Ga3LiAs2Te2 in P-4m2 | DFT-r2SCAN | formation energy -0.57 eV per atom
PtSmAs in P63/mmc | DFT-r2SCAN | formation energy -1.41 eV per atom
SnNi6Cr in P4/mmm | DFT-r2SCAN | formation energy -0.04 eV per atom
O3-ScNaO2 | DFT-r2SCAN | formation energy -3.11 eV per atom
Pb3Na2I8 in C2/m | r2SCAN+rVV10 | formation energy -0.93 eV per atom
FeCrAs4 in P2/m | DFT-r2SCAN | formation energy -0.18 eV per atom
HgC4N2H14Cl4 in P21/c | r2SCAN+D4 | formation energy -0.46 eV per atom
GaNiSr2 in R3m | DFT-r2SCAN | formation energy -0.29 eV per atom
Ba3SrAg4 in Pm | DFT-r2SCAN | formation energy -0.26 eV per atom
Sn11AuO24 in P2/m | DFT-r2SCAN | formation energy -1.68 eV per atom
1T-ZrS2 | rev-vdW-DF2 | formation energy -1.64 eV per atom; vs experiment: formation enthalpy = -577.39 kJ/mol, or -1.9948 eV/atom (α, 298 K)
MoTe2 in P-6m2 | rev-vdW-DF2 | formation energy -0.24 eV per atom; vs experiment: MoTe2 (P21/m): formation enthalpy = -84 kJ/mol (powder, 298.15 K, quoted from O'Hare and Hope)
Ni7Ta3 in P-1 | DFT-r2SCAN | formation energy -0.31 eV per atom
TiTe7Se8O32 in P1 | r2SCANh | formation energy -1.01 eV per atom
Ag3Mg5La2 in Cmc21 | r2SCAN+rVV10 | formation energy -0.18 eV per atom
GdAu2In in Fm-3m | DFT-r2SCAN | formation energy -0.74 eV per atom